At the PBE level, the (0 1 0) facet of TaTiGe2 (Amm2) (7.6 Å thick) shows an average distance from each atom to its closest neighbor of 2.650 Å, a distance between the top and bottom atomic planes of the slab of 5.965 Å and a shortest interatomic distance of 2.620 Å. According to mBJ, Pb2SSe (R-3m) has a computed widest gap in the density of states around E_F of 0.911 eV and a computed energy of the lowest unoccupied state relative to the highest occupied state of 0.911 eV. Measurements on PbS0.5Se0.5 (alloy, Fm-3m) find a band gap of 0.33 eV (300 K). According to rev-vdW-DF2, a sheet of SnPS3 (R-3) (1 layer) has a heat of formation of -0.37 eV per atom. At the PET-OMAD-S (machine-learned potential) level, the (1 1 1) facet of HgPt3 (Pm-3m) (6.9 Å thick) shows a specific surface energy of 1.21 J m-2. According to PBE, PdCo3 (Imm2) (remark: doubtful: it includes the strain energy of another functional's geometry) has a heat of formation of 0.10 eV per atom. According to PET-OMat-S (machine-learned potential), a neutral H interstitial defect (H_{i}) in In2NP (R3m) (28-atom supercell, referenced to the pure elements) has a formation enthalpy of -0.63 eV. At the PBE+D3(BJ) level, a substitutional Pb impurity at the In site (Pb_{In}) (site 2 of 6) in In6Te3Se2S (P3m1) (sublattice concentration 1/24) (remark: doubtful: the moment doesn't fit the electron count, so bands are partly filled on this k-mesh) shows a net spin magnetization integrated over the cell of 0.556 μ_B and a maximum spin magnetic moment on a single atom of 0.076 μ_B. At the PBEsol level, the (100) surface of FeAlF5 (Immm) (7.2 Å film) shows a maximum spin magnetic moment on a single atom of 3.300 μ_B. At the PBEsol level, the (10-10) surface of ZrN (P63/mmc) (11.0 Å film) shows an E_vac − E_F of 4.04 eV. Experiment gives ZrN (Fm-3m) a work function of 3.9 eV. According to HSE06@PBE, the (111) surface of CaF2 (Fm-3m) (15.7 Å film) has an E_vac − E_VBM of 9.86 eV. Experimentally, CaF2 (Fm-3m) has an ionisation energy of 11.96 eV (printed as work function, counted from valence band top). According to GLLB-SC, ZnCd2S3 (P3m1) has a computed widest gap in the density of states around E_F of 2.365 eV and a computed energy of the lowest unoccupied state relative to the highest occupied state of 2.365 eV. According to PBE, the (11-20) facet of In2CO (P3m1) (5.6 Å thick) has an average distance from each atom to its closest neighbor of 2.158 Å, a distance between the top and bottom atomic planes of the slab of 4.111 Å and a shortest interatomic distance of 2.130 Å. According to PBEsol, Zn3GaBN4 (Cc) has a mean separation ⟨d⟩ between boron and its 4 closest neighbors of 1.643 Å. According to EAM (force field), CoPtPdNi (P4mm) has a c44 of 90.31 GPa, a Poisson's ratio (Voigt–Reuss–Hill average) of 0.360, a v_L (polycrystal) of 4.524 km/s, a polycrystalline shear wave velocity of 2.114 km/s and a θ_D from elastic constants of 302.2 K. At the PET-MAD-S 1.6 (machine-learned potential) level, the (10-10) facet of Hf3Sb2S3 (P-62m) (6.2 Å thick) shows a specific surface energy of 1.48 J m-2. At the PBEsol level, a neutral Si vacancy in FeB-type HfSi (Pnma) (32-atom cell) shows a mean density of states in a window of roughly ±0.4 eV centred on E_F of 0.405 states/eV per atom. At the LAK level, AlInCdO4 (R3m) shows a computed widest gap in the density of states around E_F of 1.558 eV and a computed energy of the lowest unoccupied state relative to the highest occupied state of 1.558 eV. According to r2SCAN, the (1 0 0) facet of Al4GaSb5 (Imm2) (8.7 Å thick) has an E_vac − E_VBM of 5.04 eV. At the PBE level, a substitutional Au impurity at the Mg site (Au_{Mg}) (next to 1 S and 3 Se) in Cd4Mg2S5Se (P3m1) (sublattice concentration 1/6) shows an a of 4.165 Å, a lattice parameter c of 20.53 Å, a ⟨d⟩ from the doped site to its 4 NNs of 2.574 Å and a relative change in mean atomic volume of 0.063 %. According to PET-OMat-S (machine-learned potential), Fe3PtNi2 (C2/m) has a bulk modulus B of 163 GPa. According to HSE06@PBE, a 2D form of W2Se3S (Cm) (layer number N = 1) (remark: doubtful) has a CBM depth below vacuum of 3.04 eV. According to HSE06@PBE, a sheet of β-InSe (P63/mmc) (2 layers) has a CBM depth below vacuum of 4.31 eV. In experiments on InSe (layered, R3m), the electron affinity is 4.45 eV (few layers). According to HSE06@PBE, ZrGeO4 (I41/a) has a computed smallest direct gap of 6.130 eV. At the MACE-MPA-0+D3(BJ) (machine-learned potential) level, Zr3HfSn2Ba2O12 (Cm) shows a heat of formation of -3.07 eV per atom.